Computed values

Crystal	Space group	Method	Remark	Average volume per atom [Å^3/atom]	lab value
Cu1 Y3 Zn2	P4/mmm	r2SCAN meta-GGA	-	22	-
As2 Br1 Cl1 Sr4	P2/m	r2SCAN meta-GGA	-	32	-
Mg1 Pd2 Sr1	R3̄m	N12	-	22	-
Hg2 Mg1 S1 Te2	Cm	r2SCAN-L	-	31	-
Ba3 Si8 Sr1	P3̄m1	PET-MAD-S 1.6 (machine-learned potential)	-	25	-
HgZnCdSSe2	P1	PET-OMat-S+D3(BJ) (machine-learned potential)	-	26	-
AgGa2AsTe2	I-4m2	r2SCAN meta-GGA	-	28	-
Mg5 Y1	P4/mmm	r2SCAN+D3(BJ)	-	24	-
Co5 Mn4 Pd1	P4/mmm	PET-OMat-S (machine-learned potential)	-	12	-
rock-salt BaTe	Fm-3m	DFT (PBEsol)	-	42	volume = 42.62 Å³/atom (diffraction)
C2 Hf3	C2/m	DFT (PBEsol)	-	15	-
Ru2 Ti3 W1	P4/mmm	r2SCAN meta-GGA	-	15	-
CaPb2	Pnma	PET-MAD-S 1.6 (machine-learned potential)	-	31	-
ScPd6Ga2	C2/m	r2SCAN+D3(BJ)	-	15	-
Ag3 Ca1 Sr2	P3̄m1	r2SCAN+D3(BJ)	-	27	-
LaY3Zn3Ga	R3m	DFT (PBEsol)	-	23	-
Au3 Cu2 Mg2	I4mm	DFT (PBEsol)	-	16	-
MgCd2Se2Te	P3m1	PET-OMAD-S (machine-learned potential)	-	29	-
Br4 Nb1 O1 Tl1	C2	rev-vdW-DF2	-	27	-
Fe4 Sn2 U1	P4₂/mnm	PET-OMat-S (machine-learned potential)	-	17	-
B8 Mn1 V5	C2	DFT (PBEsol)	-	8	-
Cu3 Ga1 Ta2	P2/m	DFT (PBEsol)	doubtful: it relaxed to a cell whose proportions differ from the given one's by over 8%	14	-
Ge2 Nd1 Ru2	I4/mmm	DFT (PBEsol)	-	18	-
HfPd8Al2	Immm	PET-MAD-S 1.6 (machine-learned potential)	-	15	-
BeCd3SeTe3	Cm	HSE06 hybrid DFT	-	30	-
Cd1 Hg4 S1 Se3 Te1	C222₁	r2SCAN meta-GGA	-	30	-
I4 In2 Sr1	C2/m	r2SCAN meta-GGA	-	44	-
S5 Se1 Zn6	C222	r2SCAN meta-GGA	-	20	-
Sr2Pb2Sb2O	I4mm	SevenNet-0 (machine-learned potential)	-	30	-
Al2 As4 Si1 Zn1	I4̄2m	rSCAN	-	22	-
Mn6Fe6CoNi2	Cm	MEAM (force field)	-	12	-
S5 Sc8 Se1 Sn2	Immm	DFT (PBEsol)	-	19	-